r2SCAN meta-GGA run on WMo2N3 (space group P63/mmc), -0.8% biaxial strain in the (0001) plane finished: calculated Eg = 0.00 eV
GGA-PBE run on Fe2RuPd2Ni3 (space group Pmm2, no. 25) finished: ρ = 9.768 g cm⁻³, average nearest-neighbor distance ⟨dNN⟩ = 2.534 Å, lattice parameter a = 3.729 Å, unit cell dimension b = 3.807 Å, lattice constant c = 7.205 Å, average of the 12 shortest interatomic distances from the Ru site = 2.669 Å
GGA-PBEsol run on VPtTe4 (space group P2/m, no. 10), (001) plane strained biaxially by -2.4% finished: maximum first-shell V–neighbour separation r_max = 2.697 Å, relative change in the (001) interplanar spacing = 2.539 %
DFT-LDA run on Al2SeS (space group P-6m2, no. 187) finished: calculated direct gap Eg,dir = 2.219 eV
PET-OMAD-S (machine-learned potential) run on Sn3Si5 (space group P-43m) finished: volume = 25.0 Å³/atom
GFN1-xTB (tight binding) run on SnSiGe2 (space group I-42d), +2% uniaxial strain along [001], other dimensions held finished: minimum optical phonon frequency ω_min at the Γ point (imaginary modes negative) = 47.57 cm-1
GGA-PBEsol run on Sc4InN5 (space group C2/m, no. 12), under uniaxial strain of +0.8% in the [001] direction finished: volume = 11.5 Å³/atom
vdW-DF-cx run on HfGeO4 (space group Cmmm) finished: calculated Eg = 1.52 eV
GGA-PBE run on Pb2HfTiO6 (space group R3m, no. 160) finished: ρ = 8.909 g cm⁻³, average nearest-neighbor distance ⟨dNN⟩ = 2.073 Å, lattice parameter a = 5.763 Å, lattice constant c = 14.32 Å
GLLB-SC run on Ga2AlN3 (space group P3m1, no. 156), under 6 GPa pressure finished: calculated direct gap Eg,dir = 3.858 eV; vs measured: Ga2AlN3 (alloy, P63mc): band gap 4.09 eV (film, photoluminescence peak)
DFT-LDA run on vacancy-ordered double perovskite Cs2SnCl6 (space group Fm-3m), +0.8% uniaxial strain along [001] finished: volume = 28.1 Å³/atom; vs measured: unstrained Cs2SnCl6 (Fm-3m): volume 30.97 Å³/atom (diffraction)
GGA-PBEsol run on ZrTiN2 (space group P-6m2, no. 187), biaxially strained by +1.5% in the (0001) plane, cell otherwise fixed finished: average nearest-neighbor distance ⟨dNN⟩ = 2.199 Å, shortest bond length from Ti to its first coordination sphere = 2.180 Å, maximum first-shell Ti–neighbour separation r_max = 2.180 Å
PET-MAD-S 1.6 (machine-learned potential) run on InAl2PAs2 (space group Imm2, no. 44), (010) plane strained biaxially by -1.2% finished: volume = 23.4 Å³/atom
r2SCAN meta-GGA run on Cd5S2SeTe2 (space group R3m, no. 160), under uniaxial strain of -1.5% in the [0001] direction finished: strain averaged over the two transverse directions = 0.462 %
GGA-PBE run on HfSi3O8 (space group P2, no. 3) finished: average of the 6 shortest interatomic distances from the Si site = 1.828 Å
GGA-PBEsol run on LiAlSn2O6 (space group R3, no. 146), biaxially strained by +2.4% in the (0001) plane, cell otherwise fixed finished: average nearest-neighbor distance ⟨dNN⟩ = 2.000 Å, shortest bond length from Li to its first coordination sphere = 2.091 Å, maximum first-shell Li–neighbour separation r_max = 2.091 Å
PBE+D3(BJ) run on CuCd4As3 (space group P-6m2, no. 187) (remark: doubtful: it includes the strain energy of another functional's geometry) finished: heat of formation = 0.14 eV per atom
PET-MAD-S 1.6+D3(BJ) (machine-learned potential) run on 4H-SnS2 finished: heat of formation = -0.60 eV per atom; vs measured: SnS2 (P-3m1): formation enthalpy -153.6 kJ/mol (298 K)
GGA-PBE run on Pb2FeBiO6 (space group Fm-3m, no. 225) (remark: not the ground state; doubtful: the k-mesh, or the interpolation on it, may be too coarse) finished: total magnetic moment per atom = 0.29 μ_B/atom
GGA-PBE run on BaPbHf2O6 (space group P4/mmm), -2.4% biaxial strain in the (001) plane finished: electron effective mass = 0.62 m0
SevenNet-0 (machine-learned potential) run on WMoN2 (space group P-3m1, no. 164) finished: polycrystalline shear modulus in the Voigt-Reuss-Hill approximation = 128.5 GPa, Young's modulus (Voigt–Reuss–Hill average) = 347.9 GPa, elastic tensor component C11 = 569.3 GPa, elastic tensor component C12 = 363.9 GPa, elastic tensor component C13 = 216.9 GPa, elastic tensor component C33 = 838.4 GPa
WC run on Zr4Sn2CN (space group P-3m1, no. 164) finished: electronic DOS in a window of about ±0.2 eV centered on the Fermi energy = 0.407 states/eV per atom
PET-OMAD-S (machine-learned potential) run on double perovskite Sr2MgWO6 (space group I4/m, no. 87), (001) plane strained biaxially by -2% finished: volume = 12.0 Å³/atom
MACE-MPA-0 (machine-learned potential) run on In2GaAlS6 (space group R3, no. 146) finished: polycrystalline shear modulus in the Voigt-Reuss-Hill approximation = 24.79 GPa, Young's modulus (Voigt–Reuss–Hill average) = 67.39 GPa, elastic tensor component C11 = 124.7 GPa, elastic tensor component C12 = 73.23 GPa, elastic tensor component C13 = 49.14 GPa, elastic tensor component C33 = 126.2 GPa
AM05 run on LiAl5S8 (space group F-43m, no. 216) finished: volume = 18.0 Å³/atom
PET-OMat-S (machine-learned potential) run on AuCu3-type ScIn3 (space group Pm-3m), -1.2% uniaxial strain along [111] finished: strain energy per atom = 0.564 meV/atom, longitudinal stress in uniaxial tension (+) or compression (−) = -0.653 GPa
DFT-LDA run on In2GaP3 (space group Cmc21) finished: electron effective mass = 0.05 m0
MACE-MPA-0 (machine-learned potential) run on Ga5PAs2Sb2 (space group Cm) finished: minimum optical phonon frequency ω_min at the Γ point (imaginary modes negative) = 50.07 cm-1
LAK run on SnZr2CGe2 (space group I-4m2), -1.5% biaxial strain in the (001) plane finished: electronic DOS in a window of about ±0.2 eV centered on the Fermi energy = 0.397 states/eV per atom, mean in-plane stress σ∥ (positive = tensile) = -1.374 GPa
PET-OMAD-S (machine-learned potential) run on Mg2Zn3O5 (space group R-3m, no. 166), +2% [11-20] uniaxial strain, lateral dimensions fixed finished: strain energy per atom = 3.432 meV/atom, longitudinal stress in uniaxial tension (+) or compression (−) = 5.511 GPa
GGA-PBE run on HfZr2CN2 (space group C2, no. 5) finished: lattice parameter a = 5.647 Å, unit cell dimension b = 9.798 Å, lattice constant c = 5.650 Å, ρ = 9.026 g cm⁻³, average nearest-neighbor distance ⟨dNN⟩ = 2.283 Å, conventional-cell β = 109.3 deg
GW (G0W0@PBE) run on MgZnO2 (space group P-4m2, no. 115), under 8 GPa pressure finished: calculated Eg = 3.96 eV; vs measured: MgZnO2 (alloy, P63mc): band gap 4.5 eV (film)